Simulation summary

We ran M06-HF on orthorhombic Pb4S3Te (Amm2) and found that its theoretical smallest direct gap is 5.479 eV.

When wolframite-type InVO4 (P2/c) (+1% biaxial strain in the (100) plane) is calculated with optB88-vdW, the theoretical smallest direct gap is 1.634 eV.

We ran DD-r2SCANH on PbZnTe2 (R3m) (+2% biaxial strain in the (0001) plane) and found that its theoretical smallest direct gap is 1.283 eV.

We ran HSE06 on BaCdGeS4 (P21/m) and found that its theoretical smallest direct gap is 3.097 eV and its median energy of the optical transitions is 7.080 eV. As measured, BaCdGeS4 (orthorhombic, Fdd2) has a band gap of 2.58 eV.

We ran r2SCAN on LiH3N3C3Se3Cl (R3m) and found that its theoretical smallest direct gap is 1.685 eV.

We ran HSE06 on trigonal LiTlTiF6 (P312) (ε_biax = +3% in the (0001) plane) and found that its theoretical smallest direct gap is 5.174 eV, its energy relative to the unstrained cell is 3.661 meV/atom and its mean in-plane stress, positive in tension is 1.501 GPa.

When monoclinic Ca2Ta2O7 (C2/m) is calculated with SG4, the theoretical smallest direct gap is 4.700 eV.

We ran HSE06 on orthorhombic Ag2S (Cmcm) (remark: doubtful: it relaxed to a cell whose proportions differ from the given one's by over 8%) and found that its theoretical smallest direct gap is 1.922 eV, its shear modulus (Hill average) is 8.51 GPa, its Young's modulus (Hill average) is 22.87 GPa, its Poisson's ratio (Hill average) is 0.344, its longitudinal speed of sound in a polycrystal is 2.421 km/s and its transverse speed of sound in a polycrystal is 1.179 km/s. In experiments on Ag2S (P21/c), the band gap is 1.14 eV.

When CsTlSe (P4/nmm) is calculated with M08-HX, the theoretical smallest direct gap is 3.497 eV and the median energy of the optical transitions is 6.390 eV.

When CdSiSbAs (I212121) is calculated with r2SCAN, the theoretical smallest direct gap is 0.489 eV.

When triclinic Rb4SiO4 (P-1) (-3% [100] uniaxial strain) is calculated with LDA, the theoretical smallest direct gap is 2.641 eV.

When Sc2VAsO8 (I-4) is calculated with TASK, the theoretical smallest direct gap is 3.451 eV.

When tetragonal HfO2 (under +3% shear between [001] and [110]) is calculated with HSE06, the theoretical smallest direct gap is 6.476 eV, the energy relative to the unstrained cell is 0.707 meV/atom and the shear stress is 0.701 GPa. Experimentally, unstrained HfO2 (monoclinic, P21/c) has a smallest direct gap of 5.61 eV (powder, 300 K, diffuse reflectance).

When orthorhombic La4PtO8 (Cmmm) (lattice parameters set to La4NiO8 values) is calculated with GW (G₀W₀@r2SCAN), the theoretical smallest direct gap is 3.216 eV.

We ran DD-RSH-CAM+SOC on C8H6Br4 (P-1) and found that its theoretical smallest direct gap is 5.819 eV.

We ran DD-RSH-CAM on orthorhombic Rb2Cu2STe (Amm2) and found that its theoretical smallest direct gap is 3.506 eV.

When tetragonal LiBSe2 (I-42d) (-1.5% [001] uniaxial strain) is calculated with MS0, the theoretical smallest direct gap is 2.615 eV.

We ran HSE06 on orthorhombic In4B3P7 (Imm2) (at 12 gigapascals) and found that its theoretical smallest direct gap is 1.016 eV.

We ran B1WC on Na2YScTe4 (P2/m) and found that its theoretical smallest direct gap is 1.625 eV.

We ran mBJ on hexagonal SrHOF (P63mc) (under +1.5% shear between [1-100] and [11-20]) and found that its theoretical smallest direct gap is 8.133 eV.

When tetragonal Rb2NbSeCl5 (I4mm) is calculated with PBEsol+U, the theoretical smallest direct gap is 1.630 eV.

We ran HSE06+D3(BJ) on triclinic C9H5N (P-1) (at 0.5 gigapascals) (remark: doubtful: the cell isn't fully relaxed) and found that its theoretical smallest direct gap is 3.976 eV and its hole mass (harmonic mean over directions) is 3.183 m_e.

We ran DD-RSH-CAM on monoclinic Sr2BiNbO6 (C2/m) (lattice parameters set to Ba2BiNbO6 values) and found that its theoretical smallest direct gap is 3.884 eV.

When anatase-type ZrO2 (I41/amd) is calculated with GW (G₀W₀@PBE), the theoretical smallest direct gap is 5.887 eV. Experiment gives ZrO2 (monoclinic, P21/c) a smallest direct gap of 5.3 eV (electron energy loss spectroscopy).

When α-Na2UO4 (under +3% shear between [100] and [010]) is calculated with PBEsol, the theoretical smallest direct gap is 1.916 eV.

We ran DD-RSH-CAM on KTaO3 (Pm-3m) (+1.5% shear strain between [110] and [001]) and found that its theoretical smallest direct gap is 4.905 eV. Experimentally, unstrained KTaO3 (Pm-3m) has a smallest direct gap of 4.35 eV (single crystal, spectroscopic ellipsometry).

When rhombohedral BiAsS3 (R3m) is calculated with MGGAC, the theoretical smallest direct gap is 1.272 eV.

When monoclinic K2Pt4SeS5 (Cm) is calculated with r2SCANh, the theoretical smallest direct gap is 2.011 eV.

We ran r2SCAN on rhombohedral Sr3Lu4O9 (R3) and found that its theoretical smallest direct gap is 3.813 eV.

When monoclinic Ba2LaNbO6 (C2/m) is calculated with B1WC, the theoretical smallest direct gap is 4.612 eV.

When 2H-ZnSe (starting from the wurtzite structure) is calculated with HSE06, the theoretical smallest direct gap is 2.475 eV. As measured, it has a band gap of 2.8 eV (wurtzite).

We ran GW (G₀W₀@r2SCAN) on tetragonal SrCaZr2O6 (P4/mmm) and found that its theoretical smallest direct gap is 5.305 eV and its median energy of the optical transitions is 10.17 eV.